Li2Ni12P7 (P-6), double counting: fixed, kelvin: 600 by PBEsol+DMFT at 600 K with a fixed double counting, paramagnetic => gap in the paramagnetic DMFT spectral function 0.0 eV, correlation-induced mass enhancement calculated with DMFT 1.3, linear specific-heat coefficient γ (DMFT, per f.u.) 30.5 mJ/(mol K²), maximum single-axis long-lived local moment of the paramagnetic phase from DMFT 0.1 μ_B, largest instantaneous local magnetic moment along one axis from DMFT 1.01 μ_B
BaHfSe3 (Pnma) by r2SCAN+D3 => mass per unit volume 6.79 g cm⁻³, decomposition energy (negative if stable) -31 meV/atom
AgCuIn₂S₄ (I4̄) by HSE06 => computed min. direct gap 1.32 eV, mass per unit volume 4.75 g cm⁻³, decomposition energy (negative if stable) 7 meV/atom
LaTa₂O₆ (Cmmm) by r2SCAN => enthalpy of formation -3.3 eV atom⁻¹
K₂Pb₂O₃ (I2₁3) by DD-r2SCANH with spin-orbit coupling => computed band gap Eg 2.4 eV
Nd₂(O₂)₃ (R3̄c) by r2SCAN (remark: 4f levels left out) => computed min. direct gap 4.09 eV
ilmenite TiSnO₃ by r2SCAN => computed min. direct gap 1.87 eV
NaCo₅CrS₇ (P3m1) by r2SCAN => mass per unit volume 3.93 g cm⁻³, decomposition energy (negative if stable) 25 meV/atom, cohesive energy 4.19 eV atom⁻¹
CsTlWO₄ (P3m1) by HSEsol => computed band gap Eg 4.5 eV
Li₅Mn₄Sb₄ (P4mm) by r2SCAN => largest local moment 4.11 μ_B, magnetic polarization J 0.00 T, absolute DOS spin polarization at EF 0.0 %, energy by which FM order is favored over the best competing order -162 meV per magnetic atom
LiCo₂Sn (Fm3̄m) by r2SCAN => atomic volume 14 Å3/atom
Eu2SiO4 (Ama2) by r2SCAN => atomic volume 15 Å3/atom [experiment: Eu2SiO4 (Pnma): volume = 14.10 Å³/atom (diffraction)]